DFT results

SCAN0 predicts that BaOsGeO₆ (P312) ([11̄00]–[112̄0] shear strain: +2.4%) has a computed band gap Eg of 2.63 eV.
GW (G0W0 from r2SCAN) predicts that LiBa4Ta3O12 (Im-3m) has an onset energy of strong light absorption (abs. coeff. 10/μm) of 5.046 eV, a R(589 nm) of 12.49 %, a refractive index at 589 nm of 2.093, a k (589 nm) of 0.000, a refractive index at 193 nm of 2.389 and a k (193 nm) of 0.941.
DFT (r2SCAN) gives Hg₂Mg₅S₄Se₃ (R3m) (+1.5% biaxial strain parallel to (112̄0)) a ΔE vs. the undeformed cell of 2.785 meV per atom and a mean in-plane normal stress in the tension-positive convention of 1.228 GPa.
DFT (r2SCAN) gives rosiaite-type PbSb₂O₆ (external pressure of 5 GPa) a V/N of 14.0 Å3/atom. In experiments on PbSb2O6 (P-31m) at ambient pressure, the volume is 14.54 Å³/atom (diffraction).
hybrid DFT (HSE06) gives Fe5CoPd2Ni2 (P4/mmm) (remark: doubtful: it relaxed to a cell whose proportions differ from the given one's by over 8%) a computed band gap Eg of 0.00 eV.
hybrid DFT (HSE06) gives BaSrTiRuO6 (F-43m) a computed band gap Eg of 0.00 eV.
rVV10 gives VTaCTe₂ (P3m1) (remark: without LO-TO splitting) a highest optical phonon frequency at Γ of 524 1/cm.
DFT (r2SCAN) predicts that the scandium iridium oxide Sc₃IrO₆ (R3̄) (+1% (0001) biaxial strain, out-of-plane dimension fixed) has an average nearest-neighbor distance of 2.079 Å, a d_min(Ir–first shell) of 2.070 Å and a maximum distance from Ir to its first-shell neighbors of 2.104 Å.
r2SCAN0 gives Cu₂GeSSe₂ (Cmc2₁) ([100]–[010] shear strain: +1.12%) a computed smallest valence-to-conduction band gap at the same k-point of 1.976 eV.
DFT (r2SCAN) gives the zinc oxide ZnO (P3m1) (+3.6% biaxial strain parallel to (0001)) an onset energy of strong light absorption (abs. coeff. 10/μm) of 2.942 eV, a R(589 nm) of 12.79 %, a refractive index at 589 nm of 2.056, a k (589 nm) of 0.303, a refractive index at 193 nm of 2.013 and a k (193 nm) of 0.486. As measured, unstrained ZnO (P63mc) has a refractive index of 2 (visible).
HSE12 gives the Ag-Zr compound Ag₈Zr (I4/mmm) a density of states N(E) averaged over approximately EF ± 0.2 eV of 0.458 states/eV per atom.
hybrid DFT (HSE06) gives the silver copper sulfide AgCuS (Cmcm) (-3% biaxial strain parallel to (001)) a computed smallest valence-to-conduction band gap at the same k-point of 0.674 eV. Experimentally, unstrained AgCuS (room-temperature orthorhombic (beta), Cmc21) has a band gap of 0.9 eV (optical diffuse reflectance).